[DFT (PBE)] NbHf2Y (Pmm2) (remark: without LO-TO splitting): highest Γ-point phonon frequency = 160 cm⁻¹
[LAK] V2Se5 (I4/mmm), at 6 GPa (remark: doubtful: the average over energy may be far from the value at the Fermi level itself, and can even change the other way): electronic DOS in a window of about ±0.2 eV centered on the Fermi energy = 0.551 states/eV per atom
[DFT (PBEsol)] Zn2Cd2S3Se (P3m1), +3% biaxial strain in the (0001) plane, other dimensions held: mean NN distance = 2.442 Å, smallest first-neighbour distance of zinc = 2.345 Å, longest center-to-vertex distance in the Zn coordination polyhedron = 2.460 Å
[PW91] Zn6SSe3Te2 (P3m1), at 1.5 GPa: harmonic average of the effective mass of holes over crystal directions = 0.226 m_0
[DFT (LDA)] Pb4SSeTe2 (Pm) (remark: doubtful): CBM effective mass = 0.68 m_0
[DFT (PBE)] ordered Mg0.875Zn0.125O (P2/m): CBM effective mass = 0.34 m_0
[r2SCAN+rVV10] Hf2PbBaO6 (P4/mmm), at 7.5 GPa: CBM effective mass = 0.79 m_0
[DFT (LDA)] Zn2HgCdS4 (P3m1): harmonic average of the effective mass of holes over crystal directions = 0.308 m_0
[DFT (PBEsol)] ferroelectric NbLiO3: volume = 10.5 Å^3/atom [experiment: volume = 10.61 Å³/atom (293 K, diffraction)]
[DFT (PBE)] SnGeSe4, sheet, on the lattice of SnGeS4: electronic DOS in a window of about ±0.2 eV centered on the Fermi energy = 0.225 states/eV per atom
[PET-OMAD-S (machine-learned potential)] ordered Ge0.125Si0.875 (Amm2), at 6 GPa (remark: without LO-TO splitting): highest Γ-point phonon frequency = 532 cm⁻¹
[DFT (PBE)] GaSc2N3 (C2/m), -2% uniaxial strain along [100]: harmonic average of the effective mass of holes over crystal directions = 0.535 m_0, energy relative to the unstrained structure = 5.057 meV atom⁻¹, stress along the uniaxial loading direction (positive for tension) = -7.303 GPa